crystal	symmetry	method	volume [Å3/atom]	lab value
tetragonal HfCuAg	P4/nmm	r2SCAN	16.7	-
orthorhombic BaYAgS3	Cmcm	r2SCAN	24.4	-
triclinic CoCr3(PO4)6	P1	r2SCAN+U	12.3	-
monoclinic NaSbPo2	C2/c	r2SCAN+rVV10	34.1	-
triclinic Na2TiV2Se6	P-1	r2SCAN	22.2	-
monoclinic SrAl2TiO6	C2/c	r2SCAN	13.2	-
monoclinic MgNiIn	P21/m	r2SCAN	18.9	-
monoclinic Ca3LaIr	C2/m	r2SCAN	34.8	-
monoclinic Bi2ZnO4	C2/m	r2SCAN	15.1	-
cubic LaRu4Bi12	Im-3	r2SCAN+rVV10	26.6	-
Mn6CoIr	Cmmm	r2SCAN	13.6	-
tetragonal Hf2CrSi2	P4/mbm	r2SCAN	16.4	-
Tl3Rh2NpSe6	C2/m	r2SCAN	24.8	-
monoclinic C24H16O4	C2	r2SCAN+rVV10	9.0	volume = 9.65 Å³/atom (296 K, diffraction)
Ni2In-type MnFeGe	P63/mmc	r2SCAN	13.2	-
AuHfN	Pmmn	r2SCAN	16.0	-